| crystal | space group | case | method | remark | result | experimental value |
|---|---|---|---|---|---|---|
| Al7Ta16AsO48 | Fmmm | spin polarisation off | r²SCAN | - | volume per atom 10.8 Å3/atom | - |
| (116) NbIr2 surface | I4_1/amd | - | r²SCAN | - | surface energy 2.52 J/m² | - |
| Nd8NiCr7O24 | P-1 | - | r2SCAN+U | 4f moments left out | maximum atomic magnetic moment μ_max 2.37 μB; saturation magnetisation μ_0M_s 0.10 T; energetic preference for ferromagnetism over the lowest-lying alternative ordering -25 meV per magnetic atom | - |
| AlB2-type tantalum diboride | - | - | LDA | - | volume per atom 8.8 Å3/atom | volume 8.90 Å³/atom (diffraction) |
| (11-26) Zr4O surface | R-3 | - | r²SCAN | - | Ead of F using r²SCAN -3.278 eV | - |
| Cu9Al27As18TeSe17 | Pmm2 | - | r2SCANh | - | theoretical band gap with SOC 1.88 eV; density 4.26 g/cm³; energy relative to competing phases 12 meV atom⁻¹ | - |
| (001) Nb5W4 surface | I4/mmm | - | r²SCAN | - | vacuum work function 3.86 eV | - |
| CsTa(PO4)2 | C2/m | - | HSE06 | - | theoretical E_gap 5.11 eV | - |
| inverse perovskite Sr3GeO | Pnma | - | HSE06 | - | theoretical direct gap Eg^dir 0.73 eV | - |
| (111) SrYScTe4 surface | P2/m | - | r²SCAN | - | surface energy 0.32 J/m² | - |
| (110) Ti6Co7Ga16 surface | I4/mmm | - | r²SCAN | - | vacuum work function 4.55 eV | - |
| CuFeO3 | P-1 | - | r2SCAN+U+rVV10 | - | E_f -1.09 eV per atom | - |
| Na2Cr2O7 (sodium dichromate) | P-1 | - | r²SCAN | - | E_f -1.96 eV per atom | formation enthalpy -465.9 kcal/mol (298 K) |
| La12Ni6Al | Im-3 | - | r²SCAN | - | bulk modulus 40 GPa | - |
| La2CCl | R-3m | - | r²SCAN | - | magnetic moment 0.00 μ_B/atom | - |
| LiPb2NiO6 | P1 | - | r²SCAN | - | E_f -1.18 eV per atom | - |
| Y6BiS4 | Cmcm | - | r2SCAN+rVV10 | - | elongation ratio of the Wulff shape 1.12; flatness of the crystal's equilibrium form 1.056; percentage area of the main crystallographic form in the equilibrium habit 47 %; Wulff-averaged surface energy 0.99 J/m²; E_form (5 nm NP) -1.692 eV per atom; equilibrium crystal shape (ECS) sphericity Ψ 0.89 | - |
| hexagonal Bi2Ge2Te5 | - | - | rev-vdW-DF2 | - | density 7.09 g/cm³; energy relative to competing phases 8 meV atom⁻¹ | density 7.244 g/cm³ (trigonal, from X-ray cell) |
| cation-ordered orthorhombic zinc titanium nitride | - | Bi_Ti center | the study of a defect (r2SCAN, against HSE06's band edges) | - | ΔEf of the defect at midgap under optimal growth conditions for its formation 3.14 eV | - |
| KAg3Cu4Al8Te16 | I-4 | - | HSEsol | - | theoretical band gap with SOC 1.83 eV; density 5.12 g/cm³; energy relative to competing phases 58 meV atom⁻¹ | - |
| Y7MnIn8Te16 | R-3m | - | HSEsol | - | density 5.91 g/cm³; energy relative to competing phases 39 meV atom⁻¹ | - |
| In2GeTe | I-42d | - | r²SCAN | - | bulk modulus 43 GPa | - |
| Sc6As2S | C2/m | - | r2SCAN+rVV10 | - | maximum atomic magnetic moment μ_max 0.25 μB; saturation magnetisation μ_0M_s 0.00 T; magnitude of the spin polarization at the Fermi level 0.00 %; energetic preference for ferromagnetism over the lowest-lying alternative ordering -5 meV per magnetic atom | - |
| (11-23) Ti3N2 surface | R-3c | - | the study of adsorption in HSE06+D4 (starting from r2SCAN's structures) | - | hydrogen adsorption energy E_ads at the HSE06-D4 level -1.35 eV | - |
| Fe2Ni5Ga | Fmmm | (110) surface | r²SCAN | - | surface energy 1.95 J/m² | - |
| ferberite (iron tungstate) | - | (010) face | r2SCAN+rVV10 | - | depth of the conduction band minimum below the vacuum level in semilocal DFT 4.08 eV; VBM depth below vacuum (semi-local functional) 4.44 eV | - |
| GdAl3 | P6_3/mmc | ion: Al, by: vacancy, directions: 1 | a learned potential (on structures that it relaxed and DFT didn't) | - | ML-potential V_Al hopping barrier E_mig for the easiest percolating pathway 0.78 eV | - |
| (021) Cu2CdSnTe3Se surface | Cm | - | r²SCAN | may be polar | surface energy 0.36 J/m² | - |
| NiSn24Ge7Te32 | R3m | - | r2SCAN+rVV10 | - | density 6.27 g/cm³; energy relative to competing phases 39 meV atom⁻¹; atomisation energy per atom 3.27 eV per atom; Fermi-level density of states 0.05 per eV per atom | - |
| (100) BiPdS surface | P2_13 | - | the study of adsorption in HSE06+D4 (starting from r2SCAN's structures) | - | hydrogen adsorption energy E_ads at the HSE06-D4 level -0.05 eV; sulfur adsorption energy E_ads at the HSE06-D4 level 0.01 eV; difference in adsorption energies ΔE_ads(H) − ΔE_ads(S) from D4-corrected HSE06 -0.06 eV | - |
| (131) RuGa2 surface | Fddd | - | r²SCAN | - | surface energy 1.68 J/m² | - |
| Pd4Ge | P-1 | He_i center | r²SCAN | - | binding energy of an extra helium atom to the host lattice -2.72 eV; relaxation volume of one He interstitial 14.6 Å³; change in the cell's net magnetic moment due to a single helium interstitial 0.00 μB | - |